First-principles data

When quartz-type germanium dioxide is calculated with PET-OMat-S (machine-learned potential), the elastic constant C44 is 34.72 GPa. Experimentally, GeO2 (P3221) has a C44 of 37 GPa (single crystal, Brillouin scattering).